Simulation summary

1. zinc mercury vanadium oxide (ZnHgV2O7) (C2), C2 site ordering, fraction of unlike pairs = 33%: LDA+U (remark: doubtful) electron band mass 1.26 mₑ
2. strontium telluride (Sr4Te3) (R-3m), -2.4% uniaxial strain parallel to [1-100]: HSE06 hybrid DFT volume per atom 40.8 Å^3/atom
3. MgTe (F-43m): BLYP volume per atom 35.8 Å^3/atom [observed: MgTe (P63mc): volume = 33.00 Å³/atom (diffraction)]
4. cesium selenite (P321): evGW@r²SCAN calculated minimum direct energy gap 7.284 eV
5. intermetallic Co2Ni3Pd3 (P2/m), +2% uniaxial strain parallel to [010]: BEEF-vdW net magnetic moment μ 0.82 μB/atom
6. C4H6P10 (P21/c): r²SCAN+D3(BJ) crystallographic density Dx 1.986 g/cm³, mean distance to the closest neighbouring atom 1.582 Å, a 4.201 Å, b lattice parameter 14.54 Å, c 9.963 Å, angle between the a and c axes of the conventional cell 91.86 degrees
7. Pt7Pb (Fm-3m), +2% biaxial strain in the (110) plane: GFN1-xTB (tight binding) strain-induced change in total energy 4.523 meV atom⁻¹, direction-averaged in-plane stress σip (positive for tension) 2.580 GPa
8. intermetallic MgNbFeAl (F-43m), at the lattice parameters of MgNbRuAl: r2SCAN meta-GGA Hill shear modulus 45.46 GPa, Hill-averaged Young's modulus 115.5 GPa, c11 130.2 GPa, c12 60.74 GPa, c44 54.44 GPa, maximum local spin moment 1.825 Bohr magnetons
9. Ta2Re (I4/mmm), on the lattice of Ta2Cr: DFT (PBEsol) bulk elastic modulus 341 GPa
10. Cu2ZnSiS2Se2 (Fmm2): MS2 (remark: doubtful) hole effective mass (harmonic mean over directions) 0.483 mₑ
11. lead tin cadmium telluride (Pb3SnCd2Te6) (P-3m1), P-3m1 site ordering, fraction of unlike pairs = 17%: r2SCAN meta-GGA energy difference ΔE with respect to the P3m1 ordered configuration 0.024 meV atom⁻¹
12. Cu2ZnSnS4 (I-4), -3.6% uniaxial strain along [110]: HSE06 hybrid DFT volume per atom 19.9 Å^3/atom [observed: unstrained Cu2ZnSnS4 (I-4): volume = 20.02 Å³/atom (293 K, diffraction)]
13. fcc Ir (Fm-3m), +4.5% shear strain between [110] and [001]: HSE12s density of states within about 0.2 eV of the Fermi energy 0.662 states/eV per atom, mean Fermi velocity ⟨vF⟩ 10.24 10⁵ m/s
14. CuAu-I ordered InGaAs2 (P-4m2): HSE03 calculated minimum direct energy gap 0.492 eV [observed: Ga0.5In0.5As (alloy, F-43m): band gap = 0.72 eV (polycrystal, 300 K, direct, n = 5e16 to 2.5e18 cm-3, photoconductivity)]
15. CdI2-type hafnium disulphide, +2% uniaxial deformation along [0001], cell otherwise fixed: CHGNet 0.3.0+D3(BJ) (machine-learned potential) strain-induced change in total energy 0.863 meV atom⁻¹, longitudinal stress in uniaxial tension (+) or compression (−) 0.608 GPa
16. Pt3Al (Pm-3m), -1.6% biaxial strain in the (110) plane: r2SCAN meta-GGA density of states within about 0.2 eV of the Fermi energy 0.629 states/eV per atom, mean Fermi velocity ⟨vF⟩ 4.076 10⁵ m/s, strain-induced change in total energy 10.10 meV atom⁻¹, direction-averaged in-plane stress σip (positive for tension) -6.841 GPa